DFT results

the lithium silver sulfide LiAgS (Cmcm) was studied in vdW-DF-cx, where its volume equals 18.4 Å³ per atom. Within r²SCAN+U, the nickel manganese oxide Ni3MnO6 (R3) is found to have a volume of 9.3 Å³ per atom. the calcium tantalum tungsten nitride Ca2TaWN4 (P-6m2) was studied in r²SCAN, where its volume equals 11.6 Å³ per atom. Se3TeZr3 (P63/m) was studied in r²SCAN, where its volume equals 27.2 Å³ per atom. Li2TiO3 (C2/m) was studied in HSE06, where its volume equals 8.8 Å³ per atom. As measured, Li2TiO3 (C2/c) has a volume of 8.86 Å³/atom (diffraction). Within r²SCAN+rVV10, hexagonal BRh is found to have a volume of 10.0 Å³ per atom. the calcium magnesium zirconium nitride CaMgZr2N4 (R3m) was studied in r²SCAN, where its volume equals 13.1 Å³ per atom. the lithium iron oxide Li3Fe2O5 (Immm) was studied in r²SCAN, where its volume equals 8.4 Å³ per atom. Within r²SCAN, the strontium platinum phosphide SrPt3P (I4mm) is found to have a volume of 18.3 Å³ per atom. intermetallic MgZn (Pm-3m) was studied in r²SCAN, where its volume equals 17.4 Å³ per atom. the cobalt antimonide CoSb3 (Im-3) was studied in r²SCAN, where its volume equals 23.2 Å³ per atom. When it is measured, the volume is 23.69 Å³/atom (diffraction). NO5P (Pnma) was studied in r²SCAN+rVV10, where its volume equals 12.1 Å³ per atom. Within r²SCAN+D3, Y(NH2)3 (P-1) is found to have a volume of 11.0 Å³ per atom. Within r²SCAN+rVV10, the rubidium sodium tin fluoride RbNaSn2F6 (R-3) is found to have a volume of 19.1 Å³ per atom. the bismuth bromide BiBr (Cmcm) was studied in r²SCAN+rVV10, where its volume equals 35.3 Å³ per atom. In experiments on BiBr (C2/m), the volume is 33.90 Å³/atom (diffraction). HNaS (Cmc21) was studied in r²SCAN+rVV10, where its volume equals 16.9 Å³ per atom.